Computed values

compound & space group & case & functional & V/N [Å³/atom] & experiment \\
\hline
LiMnO4 & P21/c & - & r2SCAN+rVV10 & 12 & LiMnO4 (Cmcm): volume = 12.27 Å³/atom (diffraction) \\
Y2S3 & R-3c & - & r2SCAN & 25 & Y2S3 (P21/m): volume = 23.57 Å³/atom (293 K, diffraction) \\
MgFeIr & P4mm & - & r2SCAN & 14 & - \\
Ti6Ga2C & Fm-3m & no spin & r2SCAN & 15 & - \\